DFT results

Task: estimate the r2SCAN result for Zn3Al [Pm-3m].
Answer: volume 15 Å³ per atom

Q: What does PET-OMAD-S (machine-learned potential) give for BVO4 [I41/amd] (remark: without LO-TO splitting)?
A: The highest zone-center phonon is 1010 cm⁻¹.

Q: What does PET-MAD-S 1.6 (machine-learned potential) give for SnPb2ZnSeTe3 [Pm]?
A: The formation energy is -0.4 eV per atom.

Q: What does r2SCAN give for Sn2Zr [Cmcm, orthorhombic]?
A: The density is 7.870 g/cm³, the mean distance to the nearest neighbour is 2.974 Å, the lattice constant a is 4.147 Å, the lattice constant b is 15.91 Å, the lattice constant c is 4.204 Å and the mean distance from the Sn site to its first shell of neighbours is 3.019 Å.

Task: estimate the PBEsol result for CoCu2In2Ni3 [Fmmm, orthorhombic] (remark: doubtful: the cell and its end members may not have kept one structure).
Answer: energy of mixing from Ni2CuIn and Co2CuIn in the P4/mmm structure 13.12 meV/atom

Task: estimate the HSE06 result for ordered Hf0.5Ti0.5Se2 [C2/c, monoclinic] (remark: doubtful: it includes the strain energy of another functional's geometry).
Answer: formation energy -1.4 eV per atom

Task: estimate the PBEsol result for 2H-YCuO2 [P63/mmc].
Answer: volume 15 Å³ per atom

Task: estimate the vdW-DF3-opt2 result for NiSiY2 [Amm2, orthorhombic].
Answer: density of states within about 0.2 eV of the Fermi level 0.797 states/eV per atom and mean Fermi velocity 2.366 10⁵ m/s

Q: What does r2SCAN give for frankdicksonite (BaF2)?
A: The lowest optical phonon at the zone centre (negative if imaginary) is 187.2 cm⁻¹, the mean lattice thermal conductivity at 300 K is 8.348 W/(m K) and the mean lattice thermal conductivity at 300 K with a single isotope of each element is 8.372 W/(m K).
Experimentally, BaF2 (Fm-3m) has a thermal conductivity of 0.109 W/(cm K) (single crystal, 305 K).

Q: What does LDA give for Nb2Se5 [C2/m]?
A: The theoretical band gap is 0.0 eV.

Q: What does BEEF-vdW give for 3R-NbSe2 ((0001) biaxial strain, ε = -0.5%)?
A: The volume is 23 Å³ per atom.
Experimentally, unstrained NbSe2 (R3m) has a volume of 21.62 Å³/atom (diffraction).

Task: estimate the PET-OMAD-S (machine-learned potential) result for delafossite AgGaO2 [R-3m, rhombohedral] ((0001) biaxial strain, ε = -2%).
Answer: volume 12 Å³ per atom
As measured, unstrained AgGaO2 (Pna21) has a volume of 13.59 Å³/atom (293 K, diffraction).

Task: estimate the HSE06 result for ordered Mg0.2Cd0.4Zn0.4Se [R3m, rhombohedral].
Answer: theoretical band gap 2.0 eV

Q: What does TASK give for ordered Sn0.125Si0.875 [P-4m2, tetragonal]?
A: The theoretical band gap is 0.7 eV.

Task: estimate the PBEsol+DMFT result for B4MoV [P6/mmm, hexagonal].
Answer: largest lasting moment of a d shell in the paramagnet 0.189 μB, largest instantaneous moment of a d shell 1.774 μB and mass enhancement of the quasiparticles 1.164

Q: What does r2SCAN+D4 give for BC4CuN4 [P-43m, cubic] (-1.5% [001] uniaxial strain)?
A: The lowest optical phonon at the zone centre (negative if imaginary) is 76.39 cm⁻¹, the mean electronic relative permittivity is 3.141, the long-wavelength refractive index (mean over directions) is 1.772 and the birefringence (extraordinary less ordinary index) is -0.016.